Calculated properties

When Ag₃Sb [Pmmn] is calculated with PET-OMat-S (machine-learned potential), the V/N is 19.8 Å³ per atom. Measurements on it find a volume of 19.03 Å³/atom (diffraction).

When B₆P(0001) surface [R3̄m] (slab thickness = 7.9 Å) is calculated with hybrid DFT (HSE06), the CBM depth below vacuum is 3.93 eV.